First-principles data

Within GGA-PBEsol, ordered Ga0.5Al0.5P [P3m1] ([0001] axis strained uniaxially by -2%) is found to have a transverse wave speed c_T in a polycrystalline solid of 3.795 km s⁻¹ and a θ_D from the mean sound velocity of 463.2 K. Within GGA-PBEsol, intermetallic ScPd2Ga [Fm-3m] is found to have an atomic volume of 16 Å3/atom. In the lab, it shows a volume of 15.97 Å³/atom (diffraction). rock salt ScN was studied in LDA, where its density of states within about 0.4 eV of the Fermi energy equals 0.043 states/eV per atom, its Hill shear modulus equals 175.7 GPa, its VRH-averaged elastic modulus E equals 419.7 GPa, its C11 equals 466.4 GPa, its C12 equals 110.2 GPa and its C44 equals 174.0 GPa. Li2CaGeO4 [I-42m] ((001)-plane biaxial strain: +4.5%) was studied in GGA-PBEsol, where its transverse wave speed c_T in a polycrystalline solid equals 3.641 km s⁻¹ and its θ_D from the mean sound velocity equals 537.6 K.